Computed values

In the lab, bulk BiGaTeO6 (P312) shows a band gap of 3.49 eV (298 K, UV-vis diffuse reflectance). Calculations on the (11-20) face of BiGaTeO6 in P312, no. 149 (7.8 Å film) with GGA-PBEsol yield a calculated smallest direct gap of 1.975 eV.
Calculations on the neutral astatine vacancy (VAt) in a sheet of LaOAt (24-atom cell) with HSE yield a calculated largest spacing between adjacent energy levels near the Fermi level of 2.442 eV, a calculated energy separation between the highest filled and lowest empty states of 0.667 eV, a total spin magnetic moment of the cell of 1 μ_B and a largest local magnetic moment (spin contribution) of 0.041 μ_B.
Calculations on neutral interstitial sulfur (S_i) in TaMo3SSe7 in P3m1, no. 156 (36-atom cell, from the pure elements) with HSE06+D3(BJ) (remark: doubtful: it includes the strain energy of another functional's geometry) yield an energy of formation of 0.97 eV.
With MACE-MPA-0 (machine-learned potential), we obtain for ScCo4Sb2 in P4_2/mnm, no. 136 a shear modulus (VRH average) of 50.52 GPa, an aggregate Young's modulus Y (VRH) of 135.6 GPa, an elastic stiffness constant C11 of 169.7 GPa, an elastic stiffness constant C12 of 130.0 GPa, an elastic stiffness constant C13 of 118.3 GPa and an elastic stiffness constant C33 of 221.8 GPa.
Calculations on a neutral Ca interstitial in SrCaAuAl in Amm2 (24-atom cell) with r²SCAN yield a density of states N(E) averaged over approximately E_F ± 0.4 eV of 0.558 states/eV per atom.
Calculations on BaMgPt2Zn in I-4m2, no. 119 with EV93 yield a density of states N(E) averaged over approximately E_F ± 0.4 eV of 0.356 states/eV per atom.
With AM05+SOC, we obtain for Ni substituting for Rh (site 2 of 2) in Rh3In in I4/mmm (16.7% Ni) a density of states N(E) averaged over approximately E_F ± 0.4 eV of 1.132 states/eV per atom, a total spin magnetic moment of the cell of 0.848 μ_B, a largest local magnetic moment (spin contribution) of 0.255 μ_B and a maximum absolute site-resolved orbital moment m_orb of 0.014 μ_B.
Measurements on HCrO2 (phase not stated) find an optical gap of 3.0 eV (n-type inner layer of passive film on Cr, pH 8.5 buffer, photocurrent spectroscopy). Calculations on a neutral O vacancy (site 2 of 2) in HCrO2 in Cc (32-atom cell) with HSE yield a calculated largest spacing between adjacent energy levels near the Fermi level of 2.016 eV, a calculated energy separation between the highest filled and lowest empty states of 2.016 eV, a total spin magnetic moment of the cell of 0.000 μ_B and a largest local magnetic moment (spin contribution) of 2.924 μ_B.
With r²SCAN, we obtain for La2Ir3PdAl4 in P-4m2, no. 115 a lattice parameter along the a axis of 4.269 Å and a length of lattice vector c of 10.43 Å.
Calculations on a neutral Mn-on-Sr antisite in Sr2MnS2F2 in P-4m2 (28-atom cell) with HSE yield a calculated largest spacing between adjacent energy levels near the Fermi level of 3.331 eV, a calculated energy separation between the highest filled and lowest empty states of 3.331 eV, a total spin magnetic moment of the cell of 5 μ_B and a largest local magnetic moment (spin contribution) of 4.480 μ_B.
With r²SCAN, we obtain for the (110) face of Hf3Zr2C5 in I4/mmm, no. 139 (4.6 Å film) a mean nearest-neighbour distance of 2.202 Å, a distance between the top and bottom atomic planes of the slab of 2.245 Å and a minimum distance between any two atoms of 2.177 Å.
Calculations on a nitrogen substitutional on oxygen (NO) in La3BiO in R-3m, no. 166 (1 in 9) with DFT-LDA yield a density of states N(E) averaged over approximately E_F ± 0.4 eV of 0.975 states/eV per atom.
Calculations on a sheet of Bi3Sb3S2Te7 in P1 (1 layer) with rVV10 (remark: doubtful) yield a CBM depth below vacuum of 4.46 eV.
With r²SCAN, we obtain for the (010) face of Ca3PdNi in P2_1/m, no. 11 (4.2 Å film) a surface formation energy of 0.71 J m⁻².
Calculations on GaAlS2Se in Cmc2_1, no. 36 with r²SCAN (remark: doubtful: it includes the strain energy of another functional's geometry) yield an E_f of -0.89 eV per atom.
Calculations on a neutral interstitial boron atom (B_i) in HfZr4TiSi4 in P4/m, no. 83 (30-atom cell) with SCAN+rVV10 yield a density of states N(E) averaged over approximately E_F ± 0.4 eV of 0.635 states/eV per atom.